Simulation summary

Crystal; Space group; System; measured; Functional; Calculated energy band gap [eV]
HgAl2PbBr4; C2/m; -; -; DFT-r2SCAN; 0.0
CdBeZn2S4; P3m1, #156; -; -; DFT-HSE06; 3.0
Se2Cl; C2/m; -; -; HSE06+D3(BJ); 1.6
HfZrTiSSe5; P1, #1; -; -; optB88-vdW; 0.2
AgZnGaTe3; P1; -; -; DFT-r2SCAN; 0.5
ordered NbS0.75Se1.25; P3m1, #156; +2.4% uniaxial strain along [1-100], other dimensions held; -; HISS; 0.0
Au2AgNiIn2; C2; +3% biaxial strain in the (010) plane, other dimensions held; -; DFT-PBEsol; 0.0
ordered SrPb2Sb1.5As0.5; Cm, #8; -; -; DFT-HSE06; 0.3
Zn3CdSe4; Amm2; -; Zn3CdSe4 (alloy, F-43m): band gap = 2.46 eV (film, 15 K, photoluminescence); HISS+SOC; 2.5
SrRuIrS6; P312; -; -; DFT-PBEsol; 0.0
MgHg3ZnTe5; R3m; at 6 GPa; -; DFT-HSE06; 0.9
LaYO4; P1, #1; +3% biaxial strain in the (010) plane; -; DFT-HSE06; 4.3
ZrTa2NbB4; Pmm2, #25; -; -; HISS+SOC; 0.0
ZrMo2O8; C2/c, #15; -1.6% uniaxial strain along [010]; -; B1WC; 4.3
V2CuAl; I4/mmm, #139; -; -; AM05; 0.0
ordered In0.5Ga0.5B2N3; Cm, #8; -; -; DFT (LDA); 0.5
MgGe5; P-62m, #189; -; -; DFT-HSE06; 0.0
TiSi3C4; Pmm2, #25; -; -; DFT-PBEsol; 1.2
HfS3; P21/m, #11; -3% uniaxial strain along [010]; unstrained HfS3 (P21/m): band gap = 1.95 eV; DFT (LDA); 0.6
Cd2Zn3S2Se3; Imm2; -0.75% uniaxial strain along [010]; -; DD-PBE0; 2.1
Rb2TiBr4I2; C2/m, #12; -; -; DFT-r2SCAN; 1.4
CdTl2Cl2; I4/mmm; -; -; DFT-PBEsol; 1.6
ZnS; P42/mnm, #136; -; ZnS (phase not stated): band gap = 3.6 eV (bulk); AM05; 2.5
LiBa2AgAs2; P-6m2, #187; -; -; PBE0-1/3; 2.2
RbNaZnO2; C2/c, #15; on the lattice of KNaZnO2; -; DFT-HSE06; 3.6
CaAg2GeS4; I222, #23; +1.5% uniaxial strain along [100]; -; r²SCAN+D3(BJ); 0.5
AlN; P42/mnm, #136; +2% biaxial strain in the (110) plane; unstrained AlN (wurtzite, P63mc): band gap = 6.2 eV (298 K); WC; 3.5
ordered Sn0.5Ge0.4Si0.1; Imm2, #44; at 4 GPa; -; r²SCAN+SOC; 0.0
LaFBrI; R3m; -; -; DD-PBE0; 4.9
LaAuOS; Cmme; -; -; DFT-HSE06; 1.6
ordered K2Si0.5Ge0.5P2; I222, #23; +2% uniaxial strain along [001]; -; MGGAC; 1.8
InGaN2; R3m; +1% biaxial strain in the (0001) plane; In0.5Ga0.5N (alloy, wurtzite, P63mc): band gap = 1.75 eV (film, 295 K, optical absorption); mBJ; 1.2